Cs2TeCl6 (Fm-3m): calculated and measured properties

Volume: calculated: DFT (PBEsol) 31.6 Å³/atom; MACE-MPA-0 (machine-learned potential) 35.97 Å³/atom; DFT-LDA 28.3 Å³/atom; PET-MAD-S 1.6 (machine-learned potential) 32.59 Å³/atom | expt.: 31.65 Å³/atom (diffraction); 31.69 Å³/atom (diffraction)
Band gap: calculated: GLLB-SC 3.79 eV; GW (G0W0@PBE) 3.86 eV; DFT (PBE) 2.41 eV; DFT (PBEsol) 2.30 eV; HSE06@PBE 3.16 eV; DFT-LDA 2.28 eV; rSCAN 2.62 eV | expt.: 2.51 eV (optical gap, powder, optical absorption edge); 3.15 eV (optical gap, powder, 300 K, UV-vis absorption)
Density: calculated: DFT-LDA 3.928 g/cm³ | expt.: 3.51 g/cm³ (cubic); 3.5 g/cm³ (K2PtCl6 type, 298 K, pycnometry in CCl4); 3.501 g/cm³ (K2PtCl6 type, 298 K, pycnometry in toluene)
Lattice constant a: calculated: DFT-LDA 10.08 Å | expt.: 10.47 Å (K2PtCl6 type (J1_1))